Simulation summary

AgAl intermetallic in Fd3̄m, (001)-oriented surface, slab thickness = 8.0 Å | r2SCAN+D4 | vacuum work function 4.37 eV
Ba₂PtAl intermetallic in R3m, (112̄0)-oriented surface, slab thickness = 8.9 Å | HSE (remark: doubtful: it includes the strain energy of another functional's geometry) | specific surface energy 0.45 J/m²
Fe2IrRh3Pt3 in Cm | HSE (remark: not the ground state; doubtful) | atomic volume 14.1 A^3/atom
Ba₂P₇Br in P2₁/m, I_Br, 1/4 substitution | r²SCAN | a 6.383 Å | lattice parameter b 6.942 Å | c-axis lattice parameter 12.03 Å | mean distance between the dopant and its 14 nearest neighbours 3.774 Å | relative variation of the volume per atom 0.881 %
La₂OSeF₂ in R3̄m, Bi_Se, with 16.7% bismuth | r²SCAN | total spin moment ms of the cell 1 μB | largest local magnetic moment (spin contribution) 0.491 μB
AlGaIn₂PAs₃ in Fmm2 | r²SCAN | CBM effective mass 0.07 m₀
Sc₄C₂SSe(112̄0) in P6̄m2, slab thickness = 5.2 Å | MACE-MPA-0 (machine-learned potential) | specific surface energy 1.59 J/m²
Mg₂InY₃Zn₃ intermetallic in Amm2 | PET-OMAD-S (machine-learned potential) | transverse sound velocity vt of the polycrystalline aggregate 2.472 km s⁻¹ | θD from the mean sound velocity 293.6 K
Nb₈Ti₂Ge₃Si₃ in P1, neutral Ge_Nb (site 2 of 4), cell size N_atoms = 32 | r²SCAN | average outward relaxation of the first-neighbor shell around the defect 0.024 Å | maximum host-atom displacement Δr_max 0.199 Å
GeSi₂ in P6₃/mmc, neutral V_Si (next to 4 Si), cell size N_atoms = 36 | GAM (remark: doubtful: the moment doesn't fit the electron count, so bands are partly filled on this k-mesh) | total spin moment ms of the cell 0.612 μB | largest local magnetic moment (spin contribution) 0.075 μB
potassium copper hafnium sulfide KCuHfS₃ in Cmcm | r²SCAN | a 3.725 Å | lattice parameter b 14.11 Å | c-axis lattice parameter 9.748 Å [experiment: a = 3.717, b = 14.011, c = 9.766 Å (database listing of the structure in Z. Kristallogr. NCS 213, on the paper's own axes)]
Ga2TaSbO8 in Cmmm, neutral O vacancy (next to 1 Ga, 1 Sb and 1 Ta), 24-atom cell | r²SCAN | calculated largest spacing between adjacent energy levels near the Fermi level 1.998 eV | calculated HOMO-LUMO gap 1.998 eV
Mg₂Cd₈SeSTe₈ in P1 | GGA-PBEsol | atomic volume 32.3 A^3/atom
orthorhombic chromium monoboride(100), slab thickness = 8.7 Å | HSE | density of electronic states g(E) within roughly 0.2 eV on either side of the Fermi level 0.476 states/eV per atom
Cu₂Al intermetallic in P3̄m1, (101̄0)-oriented surface, slab thickness = 10.7 Å | EAM (force field) | specific surface energy 1.39 J/m²
Nb₂Pd intermetallic in Fmmm, (100)-oriented surface, slab thickness = 5.4 Å | GGA-PBEsol | density of electronic states g(E) within roughly 0.2 eV on either side of the Fermi level 0.886 states/eV per atom
Sr2MoO5 in C2/m, Y substituting for Sr (6-fold site), 1 in 8 | r2SCAN+rVV10 | total spin moment ms of the cell 1 μB | largest local magnetic moment (spin contribution) 0.406 μB
Fe₂Ni₃Cu intermetallic in P4/mmm, (110)-oriented surface, slab thickness = 10.5 Å | HSE | vacuum work function 4.22 eV
MgZn4Se4Te in Imm2, (010) surface, 4.1 Å film | HSE | calculated E_gap 2.94 eV
rubidium thallium cadmium selenide RbTlCdSe₂ in C2/m, As_Se (3-fold site), 1/12 substitution | r2SCAN+D4 (remark: doubtful: it includes the strain energy of another functional's geometry) | substitution energy 2.09 eV
Hf2N in Pnnm, (010) surface, 10.9 Å film | HSE | density of electronic states g(E) within roughly 0.2 eV on either side of the Fermi level 0.448 states/eV per atom
V₅Rh₄Pd intermetallic in P4/mmm, Ti_V (site 1 of 3), with 20% titanium | HISS (remark: doubtful: the k-mesh, or the interpolation on it, may be too coarse) | density of electronic states g(E) within roughly 0.4 eV on either side of the Fermi level 0.709 states/eV per atom
Mg2PbS3 in P-3m1, (11-20) surface, 9.5 Å film | HSE | ionisation energy 4.87 eV
calcium metal, slab cut parallel to the (0001) plane, ~13 Å thick, outermost Ca replaced by La | DFT-LDA | vacuum work function 3.16 eV